## Au₂Al₂Se₃S [#1]
r2SCAN results
static dielectric constant κ: 12.6

## K₂AcLaO₄ [#10]
PBEsol results
static dielectric constant κ: 18.8

## SrCuInS₃ [#63]
PBEsol results
remark: doubtful
static dielectric constant κ: 21.3

## ordered MgSe₀.₇₅Te₀.₂₅ [#8], [010] axis strained uniaxially by -1%
r2SCAN results
static dielectric constant κ: 7.0

## Ba₃SiS₅ [#140]
r2SCAN results
static dielectric constant κ: 15.4

## Ca2NI [P63/mmc], at 1 GPa
PBEsol results
static dielectric constant κ: 14.3

## LiSc₂NbO₆ [#146]
PBEsol results
static dielectric constant κ: 21.0

## LaWN₃ (lanthanum tungsten nitride) [#26], lattice fixed to that of YWN₃
PBEsol results
static dielectric constant κ: 31.7

## BaSrAlTaO₆ [#216]
PBEsol results
static dielectric constant κ: 24.5

## Na₂PbGeSe₄ [#8]
r2SCAN results
static dielectric constant κ: 25.4

## KNaGe₂H₆ [#6]
r2SCAN+D3(BJ)-ATM results
static dielectric constant κ: 10.0

## NaBC [#194], (0001) biaxial strain, ε = +3%
r2SCAN results
static dielectric constant κ: 11.4

## HfZr2SiO8 [I-42m], at 15 GPa
PBEsol results
static dielectric constant κ: 20.2

## Al₂GeSe [#122], +3% (001) biaxial strain, out-of-plane dimension fixed
r2SCAN results
static dielectric constant κ: 13.1

## CaO (calcium oxide), under 8 GPa
LDA results
static dielectric constant κ: 13.1
expt.: CaO (Fm-3m) at ambient pressure: static permittivity = 11.8 (283 K, dielectric measurement at 2 MHz)

## LaScTa₂O₈ [#5], (100) biaxial strain, ε = -3%
PBEsol results
static dielectric constant κ: 28.2

## CdZn₄STe₄ [#82], lattice fixed to that of MgZn₄STe₄
PBEsol results
remark: doubtful
static dielectric constant κ: 11.6

## anti-Ruddlesden–Popper Ca₄Bi₂O
r2SCAN+D3(BJ)-ATM results
static dielectric constant κ: 25.7

## KTl₂TaSe₄ [#121]
r2SCAN results
static dielectric constant κ: 15.6

## MgSeO₄ (magnesium selenate) [#82]
r2SCAN results
static dielectric constant κ: 3.6

## Fr2CaH4 [I4/mmm]
PBEsol results
static dielectric constant κ: 9.5

## LiZnAsO4 [I-4]
PBEsol results
static dielectric constant κ: 6.3

## CuPS₃ [#136], [001] axis strained uniaxially by +3.6%
PBEsol results
remark: doubtful
static dielectric constant κ: 9.9

## BaSrHf₂O₆ [#146]
PBEsol results
static dielectric constant κ: 13.9